With GW (G₀W₀@PBE), we obtain for NaBrF in I4/mmm (at 3 GPa) a computed minimum direct band gap of 3.608 eV.
Calculations on phenacite-type Ge3N4 (+2.4% [1-100] uniaxial strain) with MACE-MPA-0+D3(BJ) (machine-learned potential) yield an energy difference ΔE with respect to the unstrained lattice of 3.628 meV/atom and a longitudinal stress in uniaxial tension (+) or compression (−) of 4.251 GPa.
With DFT (PBEsol), we obtain for LaCo2B2 in I4/mmm a cell volume per atom of 12.9 A^3/atom.
With r2SCAN+D3(BJ), we obtain for TaMo3S5Se3 in P3m1 (+1% biaxial strain in the (0001) plane) (remark: doubtful) a largest local magnetic moment (spin contribution) of 0.451 Bohr magnetons.
With SevenNet-0 (machine-learned potential), we obtain for hexagonal Y3AgS3TeSe in P-6 (remark: without LO-TO splitting) a highest phonon wavenumber at q = 0 (without LO–TO splitting) of 327 1/cm.
Calculations on tetragonal Cs2Mg5Sn3 intermetallic in I4/mmm with PET-OMAD-S (machine-learned potential) yield a bulk modulus B_0 of 21 GPa.
With PET-OMAD-S (machine-learned potential), we obtain for orthorhombic In2GaAlN4 (indium gallium aluminum nitride) in Aem2 a ΔE relative to the I-4 configuration of 7.948 meV/atom.
Calculations on rhombohedral LiY3Pd2Hg2 intermetallic in R-3m with DFT (PBE) yield an enthalpy of formation of -0.31 eV per atom.
With PBE+D3(BJ), we obtain for monoclinic SnNbSe2Te2 in P2/m ((001) biaxial strain, ε = -1.5%) a DOS within ~0.2 eV of E_F of 0.428 states/eV per atom, an energy difference ΔE with respect to the unstrained lattice of 3.306 meV/atom and an average in-plane normal stress (+ tensile, − compressive) of -1.284 GPa.
Calculations on rhombohedral Ga2TeSe in R3m with PBE+D3(BJ) yield a cell volume per atom of 27.0 A^3/atom.
Calculations on an ultrathin sheet of TaS2 (tantalum sulfide) (biaxially strained in plane by -1%) with DFT (PBE) yield a lowest optical phonon frequency at Γ (imaginary shown as negative) of 223.2 1/cm.
Calculations on trigonal HfZr2S6 (hafnium zirconium sulfide) in P-3m1 with MACE-MPA-0 (machine-learned potential) yield a bulk modulus B_0 of 84 GPa.
With HSE06 hybrid DFT, we obtain for trigonal GaAl2As3 (gallium aluminum arsenide) in P3m1 a computed bandgap energy of 1.81 eV.
With PET-OMAD-S (machine-learned potential), we obtain for tetragonal BaCaTi2O6 (barium calcium titanium oxide) in P4/mmm (+1% [001] uniaxial strain) a cell volume per atom of 12.0 A^3/atom.
With DFT-LDA, we obtain for trigonal Co2NiSi6 (cobalt nickel silicide) in P-3m1 a lattice constant a of 3.754 Å, a lattice parameter c of 9.145 Å, a density ρ of 5.134 g/cm3 and a mean NN distance of 2.272 Å.
With DFT (PBE), we obtain for monoclinic Ni4Hg3Sn3 intermetallic in P2/m ((001) biaxial strain, ε = +0.75%) a longest Ni bond length in the first coordination shell of 3.009 Å and an ε_zz (z normal to the (001) plane) of -0.836 %.
Calculations on Ni6BSi2 in P-62m with DFT (PBEsol) yield a N(E_F) of 0.453 states/eV per atom.
Calculations on Ti2ZrSnO8 in I-4 (+2.4% uniaxial strain along [001]) with mBJ yield a computed minimum direct band gap of 3.687 eV.
Calculations on rhombohedral KSbS2 in R-3m with DFT-LDA yield a lowest optical phonon frequency at Γ (imaginary shown as negative) of 83.59 1/cm.
When HgTe (F-43m) is measured, the volume is 33.85 Å³/atom (diffraction). Calculations on wurtzite HgTe with Stillinger-Weber (force field) yield a cell volume per atom of 33.7 A^3/atom.
With DFT (PBEsol), we obtain for rhombohedral La2PbSnO6 (lanthanum lead tin oxide) in R-3 a computed bandgap energy of 2.35 eV.
With r2SCAN meta-GGA, we obtain for tetragonal SrO2 (strontium oxide) in I4/mmm a bulk modulus B_0 of 87 GPa.
With DFT (PBEsol), we obtain for rhombohedral SnLa2TiO6 (tin lanthanum titanium oxide) in R-3 a cell volume per atom of 14.2 A^3/atom.
Calculations on monoclinic PtPdIr2Si4 (platinum palladium iridium silicide) in Pm with MACE-MPA-0 (machine-learned potential) yield an enthalpy of formation of -0.68 eV per atom.